Computed values

When the yttrium boride Y2B (R-3m) (lattice fixed to that of Y2C) is calculated with r²SCAN+rVV10, the electronic DOS in a window of about ±0.2 eV centered on the Fermi energy is 1.539 states/eV per atom and the avg. Fermi velocity vF is 2.025 10⁵ m/s.

When rutile ZnF2 (P42/mnm) (at 12 GPa) is calculated with GGA-PBEsol, the ΔV/V0 is -8.349 %.

We ran PET-OMAD-S (machine-learned potential) on hexagonal close-packed lutetium and found that its Hill shear modulus is 27.16 GPa, its VRH Young's modulus is 68.45 GPa, its elastic tensor component C11 is 88.38 GPa, its elastic tensor component C12 is 31.79 GPa, its elastic tensor component C13 is 22.34 GPa and its elastic tensor component C33 is 98.38 GPa. Experimentally, it has a shear modulus of 27.1 GPa (hcp, 300 K), a Young's modulus of 68.4 GPa (hcp, 300 K), a C11 of 86.23 GPa (hcp, single crystal, 300 K), a C12 of 32 GPa (single crystal, ultrasonic), a C13 of 27.8 GPa (hcp, single crystal, 198 K) and a C33 of 81.83 GPa (hcp, single crystal, 198 K).

We ran GGA-PBEsol on TiWRuC (P63mc) and found that its calculated band-gap energy is 0.00 eV.

We ran r²SCAN+SOC on tetragonal CsO2 (I4/mmm) (+2% biaxial strain in the (110) plane) and found that its electronic DOS in a window of about ±0.2 eV centered on the Fermi energy is 2.237 states/eV per atom and its avg. Fermi velocity vF is 0.830 10⁵ m/s.

When the Al-W-Mo-Ni compound AlWMoNi (F-43m) is calculated with GGA-PBEsol, the V/N is 14.0 Å3/atom.

When WMoC (I-4m2) is calculated with GGA-PBEsol, the elastic tensor component C33 is 526.1 GPa, the elastic tensor component C44 is 161.6 GPa, the Drude ħω_p (rms average over x, y and z) is 4.748 eV, the Drude ħω_p (ab-plane component) is 4.897 eV, the Drude plasma energy ħω_p along the c axis is 4.434 eV and the ρ × λ (directional average) is 11.65 10⁻¹⁶ Ω m².

We ran GGA-PBEsol on GaIn2As2Sb (I-4m2) (remark: without LO-TO splitting) and found that its highest Γ-point phonon frequency is 229 1/cm.

We ran rev-vdW-DF2 on graphite (C) (P63/mmc) (at 2 GPa) and found that its ΔV/V0 is -4.013 %.

We ran PBE+D4 on the magnesium zinc sulfide MgZn2S3 (I-4m2) and found that its me* is 0.19 m_e.

When alpha′-InAg3 (Pm-3m) (P = 7.5 GPa) is calculated with DFT-LDA (remark: doubtful), the electronic DOS in a window of about ±0.2 eV centered on the Fermi energy is 0.267 states/eV per atom.

When ZnBeSeTe (P3m1) (ε_biax = -1.5% in the (0001) plane) is calculated with GGA-PBEsol, the Hill shear modulus is 34.71 GPa, the VRH Young's modulus is 89.25 GPa, the elastic tensor component C11 is 120.4 GPa, the elastic tensor component C12 is 48.68 GPa and the elastic tensor component C13 is 35.17 GPa.

We ran GGA-PBEsol on B2 TlY and found that its V/N is 26.1 Å3/atom. In experiments on TlY (Pm-3m), the volume is 26.39 Å³/atom (diffraction).

When the Ag-Cu-Sn compound Ag2CuSn (I-4m2) is calculated with PBE+D3 (remark: doubtful), the avg. Fermi velocity vF is 9.496 10⁵ m/s.

We ran SCAN on Ga3PSb2 (Imm2) and found that its formation enthalpy is -0.22 eV/atom.

When tetragonal diplatinum silicide is calculated with r²SCAN, the electronic DOS in a window of about ±0.2 eV centered on the Fermi energy is 0.236 states/eV per atom, the avg. Fermi velocity vF is 11.14 10⁵ m/s, the Drude ħω_p (rms average over x, y and z) is 7.410 eV, the Drude ħω_p (ab-plane component) is 6.208 eV, the Drude plasma energy ħω_p along the c axis is 9.362 eV and the ρ × λ (directional average) is 10.83 10⁻¹⁶ Ω m².

We ran GGA-PBEsol on Zr2TiB6 (R-3m) and found that its formation enthalpy is -1.06 eV/atom.

We ran GFN1-xTB (tight binding) on ordered AlSb0.25As0.75 (I-42m) and found that its elastic tensor component C44 is 32.69 GPa, its isotropic Poisson ratio (VRH) is 0.340, its empirically estimated Vickers hardness is 3.713 GPa, its longitudinal wave velocity of the polycrystalline aggregate is 4.924 km/s, its polycrystalline transverse sound velocity is 2.425 km/s and its elastic Debye temperature θD is 286.9 K.

When AlBAs2 (P-4m2) is calculated with GGA-PBEsol, the cell length a is 3.648 Å, the c is 5.420 Å, the volumetric mass density is 4.319 g/cm3, the mean NN distance is 2.216 Å, the minimum first-shell coordination distance d_min of As is 2.153 Å and the maximum first-shell As–neighbour separation r_max is 2.404 Å.

When the gallium aluminum nitride GaAl2N3 (I4/mmm) is calculated with GW (G0W0@PBE), the calculated band-gap energy is 3.95 eV. Experimentally, GaAl2N3 (alloy, P63mc) has a band gap of 4.87 eV (film, optical transmittance and reflectance).

We ran GGA-PBEsol on zinc-blende aluminum antimonide (+3% strain applied along the [110] axis) and found that its volumetric mass density is 4.179 g/cm3, its mean NN distance is 2.667 Å, its minimum first-shell coordination distance d_min of Al is 2.667 Å, its maximum first-shell Al–neighbour separation r_max is 2.690 Å and its strain averaged over the two transverse directions is -0.796 %. When unstrained AlSb (cubic, F-43m) is measured, the density is 4.26 g/cm³ (298 K).

When WMoGe4 (P4/mmm) is calculated with GGA-PBEsol, the volumetric mass density is 10.61 g/cm3, the mean NN distance is 2.672 Å, the cell length a is 3.300 Å, the c is 8.194 Å and the ⟨d⟩ from the W site to its 10 NNs is 2.706 Å.

We ran PET-OMAD-S (machine-learned potential) on SrP (P-62m) and found that its Hill shear modulus is 27.43 GPa, its VRH Young's modulus is 68.62 GPa, its elastic tensor component C11 is 75.71 GPa, its elastic tensor component C12 is 32.86 GPa, its elastic tensor component C13 is 27.39 GPa and its elastic tensor component C33 is 86.83 GPa.

We ran rSCAN on the Al-Pb compound AlPb3 (Pm-3m) (remark: doubtful: the cell and its end members may not have kept one structure) and found that its enthalpy of mixing ΔH_mix with respect to pure Fm-3m lead and Fm-3m aluminum is 215.9 meV atom⁻¹.